Simulation summary

Formula & Symmetry & System & Theory & Remark & Result & lab value \\
\hline
orthorhombic GaAl$_{2}$BAs$_{4}$ & Pmm2, No. 25 & - & MS1 & - & mean electron mass 0.21 m_e & - \\
Ti4MoWC4 & Pm & -0.75% biaxial strain in the (001) plane & HSE & - & density of states within about 0.2 eV of the Fermi level 0.182 states/eV per atom; energy relative to the unstrained cell 2.126 meV/atom; mean in-plane stress, positive in tension -4.205 GPa & - \\
triclinic ZnScRbBr$_{3}$Cl$_{3}$ & P1, No. 1 & - & HSE06+BSE & - & binding energy of the lowest direct exciton 1.254 eV; energy of the lowest bright exciton 3.264 eV; refractive index at 589 nm with excitons 1.974 & - \\
cubic Al$_{4}$MgCa & F$\bar{4}$3m, No. 216 & - & DFT-LDA & - & density of states within about 0.2 eV of the Fermi level 0.440 states/eV per atom & - \\
PtPdAgZn & Pmmm & - & GGA-PBEsol & without LO-TO splitting & top optical phonon 218 cm-1 & - \\
orthorhombic WHf$_{3}$O$_{8}$ & Immm, No. 71 & - & SevenNet-l3i5 (machine-learned potential) & - & volume 12.7 Å³/atom & - \\
monoclinic ordered GeS$_{1.5}$Se$_{0.5}$ & Pm, No. 6 & +2% (100) biaxial strain & r2SCAN+rVV10 & - & volume 21.2 Å³/atom & - \\
orthorhombic ordered In$_{0.2}$Ga$_{0.2}$Al$_{0.6}$As & Imm2, No. 44 & - & PET-MAD-S 1.6 (machine-learned potential) & - & lowest optical phonon at the zone centre (negative if imaginary) 53.77 cm⁻¹ & - \\
cubic ZnOsNa$_{2}$C$_{6}$N$_{6}$ & Fm$\bar{3}$m, No. 225 & - & MACE-MPA-0 (machine-learned potential) & - & shear modulus (Hill average) 9.92 GPa; Young's modulus (Hill average) 28.39 GPa; elastic constant C11 104.5 GPa; elastic constant C12 51.74 GPa; elastic constant C44 4.42 GPa; Poisson's ratio (Hill average) 0.432 & - \\
rhombohedral ordered IrBiTe$_{0.25}$Se$_{0.75}$ & R3, No. 146 & - & GGA-PBEsol & - & energy of formation -0.24 eV/atom & - \\
tetragonal Ir$_{2}$MnTa & I$\bar{4}$m2, No. 119 & - & HSE & not the ground state & computed band gap 0.00 eV & - \\
VAgZn2 & P4/mmm & - & HSE & - & volume 14.8 Å³/atom & - \\
triclinic AlTlZnSe$_{3}$Te & P1, No. 1 & -0.5% (001) biaxial strain & B3LYP & - & lowest optical phonon at the zone centre (negative if imaginary) 58.64 cm⁻¹ & - \\
α-CaF$_{2}$ & - & uniaxial strain ε = -0.75% along [110] & r²SCAN & - & density 3.232 g/cm³; mean distance to the nearest neighbour 2.347 Å; shortest distance from Ca to its first shell of neighbours 2.347 Å; longest distance from Ca to its first shell of neighbours 2.359 Å; mean transverse strain 0.234 % & unstrained CaF2 (Fm-3m): density = 3.18 g/cm³ (natural) \\
orthorhombic Nb$_{4}$CN$_{3}$ & Pmm2, No. 25 & - & HSE & - & computed band gap 0.00 eV & - \\
rhombohedral ordered Sc$_{0.4}$In$_{0.2}$Al$_{0.4}$N & R3m, No. 160 & - & SevenNet-0+D3(BJ) (machine-learned potential) & - & shear modulus (Hill average) 104.7 GPa; Young's modulus (Hill average) 271.8 GPa; elastic constant C11 353.4 GPa; elastic constant C12 178.8 GPa; elastic constant C13 127.1 GPa; elastic constant C33 440.0 GPa & - \\
orthorhombic Cu$_{2}$CaSi$_{2}$ & Fmmm, No. 69 & - & GGA-PBEsol & - & density of states within about 0.4 eV of the Fermi level 0.314 states/eV per atom; shear modulus (Hill average) 59.04 GPa; Young's modulus (Hill average) 148.6 GPa; highest zone-centre vibration of the computed cell 414.1 cm⁻¹; Poisson's ratio (Hill average) 0.259; longitudinal speed of sound in a polycrystal 6.213 km/s & - \\
tetragonal IrCaN & P4$_{2}$/mmc, No. 131 & - & SCAN+rVV10 & - & energy of formation -0.72 eV/atom & - \\
orthorhombic ordered YCo$_{2}$Si$_{0.5}$Ge$_{0.5}$As & Amm2, No. 38 & - & OFR2 & - & density of states within about 0.4 eV of the Fermi level 0.556 states/eV per atom; spin polarisation near the Fermi level 16.21 %; largest spin moment on one atom 0.664 μB & - \\
cubic AlCa$_{3}$O & Pm$\bar{3}$m, No. 221 & uniaxial strain ε = -0.5% along [110] & GGA-PBEsol & - & density of states within about 0.2 eV of the Fermi level 0.714 states/eV per atom & - \\
tetragonal ordered Hf$_{0.5}$Ti$_{0.5}$O$_{2}$ & I4$_{1}$md, No. 109 & - & r²SCAN & - & density 7.000 g/cm³; mean distance to the nearest neighbour 1.970 Å; lattice constant a 6.678 Å; lattice constant c 6.177 Å; mean distance from the Ti site to its 6 nearest neighbours 1.979 Å & Hf0.5Ti0.5O2 (Pbcn): density = 7.21 g/cm³ \\
tetragonal InCu$_{2}$Rh$_{3}$ & P4/mmm, No. 123 & - & r2SCAN+D3(BJ) & - & computed band gap 0.00 eV & - \\
Zn2Ge2P3Sb & C2 & - & r2SCAN+SOC & - & hole mass (harmonic mean over directions) 0.162 m_e & - \\
CuAu-type CuInS$_{2}$ & - & - & MS1 & - & volume 21.4 Å³/atom & CuInS2 (I-42d): volume = 21.22 Å³/atom (diffraction) \\
orthorhombic Sr$_{2}$GeSe$_{4}$ & Ama2, No. 40 & biaxially strained by -2.25% in the (001) plane, cell otherwise fixed & GGA-PBEsol & - & static permittivity 12.1 & - \\
tetragonal CaRb$_{2}$Cl$_{2}$I$_{2}$ & I4/mmm, No. 139 & - & DFT-LDA & - & volume 34.4 Å³/atom & - \\
tetragonal POBr & P4/nmm, No. 129 & - & r²SCAN & - & mean electron mass 0.20 m_e & - \\
rhombohedral ScInO$_{2}$ & R$\bar{3}$m, No. 166 & - & r²SCAN & without LO-TO splitting & top optical phonon 607 cm-1 & - \\
tetragonal Ga$_{2}$Mn$_{2}$YC & P4/mmm, No. 123 & - & HISS & - & lowest optical phonon at the zone centre (negative if imaginary) 130.3 cm⁻¹ & - \\
monoclinic As$_{2}$Se$_{3}$ & P2$_{1}$/c, No. 14 & uniaxial strain ε = -1% along [001] & rVV10 & - & lowest optical phonon at the zone centre (negative if imaginary) 14.37 cm⁻¹ & - \\
tetragonal Hg$_{3}$La$_{2}$Sr & P4/mmm, No. 123 & - & r²SCAN & - & density of states within about 0.2 eV of the Fermi level 0.919 states/eV per atom & - \\
rhombohedral K$_{5}$H$_{4}$F & R$\bar{3}$m, No. 166 & - & GGA-PBEsol & - & volume 21.1 Å³/atom & - \\